Simulation summary

## orthorhombic As2B3Sb (space group Imm2, No. 44), (100) slab, 3.5 Å thick layer
revPBE results
electron affinity: 4.06 eV

## cubic ordered BaZr0.5Ti0.5O3 (space group Fm-3m, No. 225)
PBE results
average volume per atom: 14.1 Å^3/atom

## cubic Cs2F6Si (space group Fm-3m, No. 225), (110) slab, 6.3 Å thick layer
LDA results
ionization potential (IP): 7.93 eV

## ordered WTe0.25Se1.75, two-dimensional (2D) nanosheet
LDA results
average nearest-neighbor distance: 2.536 Å
vertical height h between the lowest and highest atoms: 3.747 Å
lattice constant a: 6.506 Å
b lattice parameter: 11.81 Å
mean interatomic distance between tellurium and its 3 nearest neighbouring atoms: 2.766 Å
mean interatomic distance between selenium and its 3 nearest neighbouring atoms: 2.543 Å

## As4SeS5, sheet
WC results
electron affinity: 3.78 eV

## GaSb3Se4Te2, neutral vacancy on the antimony sublattice (V_{Sb}) (site 2 of 3) in a sheet, cell size N_atoms = 20
r2SCAN results
theoretical widest band gap in the vicinity of the Fermi level: 0.961 eV
theoretical energy of the lowest unoccupied state relative to the highest occupied state: 0.000 eV

## Al4Ga2Se3Te3, lead-for-gallium substitution (Pb_{Ga}) (next to 1 Al and 3 Se) in a sheet, 25% Pb substitution
PBE results
remark: doubtful
electron affinity: 3.93 eV

## tetragonal O2Ti (space group I4/m, No. 87), hafnium-for-titanium substitution (Hf_{Ti}), 1 in every 12 substituted
PBEsol results
theoretical widest band gap in the vicinity of the Fermi level: 1.695 eV
theoretical energy of the lowest unoccupied state relative to the highest occupied state: 1.695 eV
expt.: undoped O2Ti (anatase, I41/amd): band gap = 3.3 eV (powder, UV-vis diffuse reflectance)

## orthorhombic HfO2 (space group Pbca, No. 61), (001) slab, 15.3 Å thick layer
PBE results
ionization potential (IP): 7.25 eV

## MgTa2O6 (space group P42/mnm)
HSE06@PBE results
theoretical bandgap energy: 4.81 eV
expt.: band gap = 4.28 eV (absorption edge in optical transmission)

## CoPd2Ni3 (space group Amm2), (010) surface, 5.6 Å film
PBE results
E_vac − EF: 4.78 eV

## monoclinic GeSiSn (space group Cm, No. 8), (010) slab, d_slab = 4.2 Å, hydrogen termination
r2SCAN results
electron affinity: 3.01 eV

## hexagonal Si2V, (0001) slab, 4.2 Å thick layer
r2SCAN results
remark: doubtful: it includes the strain energy of another functional's geometry
surface energy σ: 2.22 J m⁻²

## monoclinic Cd2O7V2 (space group C2/m, No. 12)
PET-OMat-S (machine-learned potential) results
average volume per atom: 14.9 Å^3/atom
expt.: Cd2O7V2 (P-1): volume = 12.79 Å³/atom (296 K, diffraction)

## trigonal Al2GaP3 (space group P3m1, No. 156), (11-20) slab, 7.8 Å thick layer
HSE06@PBE results
ionization potential (IP): 6.11 eV

## ullmannite-type NiSbSe, (001) slab, 12.1 Å thick layer
MACE-MPA-0 (machine-learned potential) results
surface energy σ: 0.50 J m⁻²

## Sn2GeSi (space group P3m1)
LDA results
electronic DOS in a window of about ±0.4 eV centered on the Fermi energy: 0.147 states/eV per atom

## fluorite-type CoSi2 (space group Fm-3m), Fe substituting for Co, 1 in 8
rev-vdW-DF2 results
electronic DOS in a window of about ±0.4 eV centered on the Fermi energy: 0.406 states/eV per atom

## SnSiO4 (space group Cmmm), (010) surface, 9.6 Å film
PW91 results
remark: doubtful: it includes the strain energy of another functional's geometry
surface energy σ: 1.21 J m⁻²

## wurtzite GaN
MACE-MPA-0+D3(BJ) (machine-learned potential) results
average volume per atom: 11.4 Å^3/atom
expt.: volume = 11.52 Å³/atom (diffraction)

## orthorhombic CHf2Si (space group Imm2, No. 44)
SevenNet-0 (machine-learned potential) results
remark: without LO-TO splitting
ω_max(Γ): 488 cm^-1

## cubic CdSe (space group F-43m, No. 216)
bond-order (force field) results
modulus of rigidity (Hill average): 18.51 GPa
modulus of elasticity (Hill average): 49.69 GPa
single-crystal elastic constant C11: 70.57 GPa
single-crystal elastic constant C12: 43.51 GPa
single-crystal elastic constant C44: 22.83 GPa
Voigt-Reuss-Hill Poisson ratio ν_VRH: 0.342
expt.: CdSe (F-43m): Young's modulus = 53 GPa (film, on GaSb (211)B substrate, nanoindentation); CdSe (P63mc): shear modulus = 15.3 GPa, Poisson's ratio = 0.37

## HfSSe (space group P3m1), sheet, 2 layers
PET-MAD-S 1.6+D3(BJ) (machine-learned potential) results
cleavage energy Ecl: 0.35 J m⁻²

## tetragonal CHf2N2Ti (space group I4/mmm, No. 139), (001) slab, 6.9 Å thick layer
PBE results
E_vac − EF: 2.33 eV

## orthorhombic SSeSn (space group Imma, No. 74), (110) slab, 8.0 Å thick layer
PET-MAD-S 1.6 (machine-learned potential) results
surface energy σ: 0.35 J m⁻²

## rhombohedral ordered Sn0.25Si0.75 (space group R3m, No. 160), (11-20) slab, d_slab = 12.2 Å, hydrogen termination
HSE06 results
ionization potential (IP): 4.90 eV

## Fe2Mn (space group I4/mmm), (001) surface, 15.9 Å film
MEAM (force field) results
surface energy σ: 2.30 J m⁻²

## orthorhombic Ge6Hf4Ni3Pt3Zr2 (space group Pmm2, No. 25)
PBEsol results
formation energy: -0.89 eV/atom

## tetragonal rutile O2Sn, (100) slab, 4.8 Å thick layer
PW91 results
ionization potential (IP): 8.10 eV
expt.: O2Sn (P42/mnm): ionisation energy = 7.9 eV

## trigonal Ge3La2NiPd3Zn3 (space group P3m1, No. 156)
PET-OMat-S (machine-learned potential) results
average volume per atom: 18.4 Å^3/atom

## GeSSe, gallium-for-germanium substitution (Ga_{Ge}) (next to 2 S and 4 Se) in a sheet, 1 in every 16 substituted
r2SCAN+D3(BJ)-ATM results
E_vac − EF: 6.07 eV

## rhombohedral ordered Mg0.5Zn0.5Te (space group R3m, No. 160), (11-20) slab, 4.4 Å thick layer
PBE0@PBE results
electron affinity: 2.43 eV